Simulation summary

Compound; Space group; Case; Functional; Result; expt.
MgBi2O6; P42/mnm; As substituting for Bi, 6.25% As; HISS+SOC; "calculated largest eigenvalue gap in the neighborhood of the Fermi level 2.361 eV; calculated HOMO-LUMO gap 2.361 eV"; MgBi2O6 (P42/mnm): optical gap = 1.8 eV (at an unstated temperature, on a degenerate n-type polycrystal)
Fe2Co3; I4/mmm, #139; point defect Cu(Co) (8-fold site), 1 out of 15; DFT-HSE06; "electronic density of states near the Fermi level (within about 0.4 eV) 0.216 states/eV per atom; degree of spin polarisation around E_F -5.23 %; net μ_spin per cell 56.55 μB; largest atomic spin magnetic moment 3.218 μB"; -
Pb4SnS3Se2; Imm2, #44; (010) surface, 11.9 Å thick film; DFT-HSE06; E_vac − E_VBM 4.60 eV; -
CaBi; P63/mmc; -; DFT-HSE06; calculated E_gap 0.00 eV; -
ordered Hg0.2Zn0.8S0.2Se0.8; F222, #22; -; Stillinger-Weber (force field); atomic volume 23.2 Å³ per atom; -
Ir2NiGe4; -; (001) surface slab, roughly 11 angstroms thick, using the ordered phase's crystallographic axes, outermost iridium atoms replaced by platinum; DFT-HSE06; calculated E_gap 0.00 eV; -
Zr2FeSi2; P4/mbm, #127; (100) surface, 6.1 Å thick film; BEEF-vdW; vacuum work function 3.86 eV; -
ditungsten carbide; -; (11-20) surface slab, ~10 Å thick; DFT-PBEsol; electronic density of states near the Fermi level (within about 0.2 eV) 0.619 states/eV per atom; -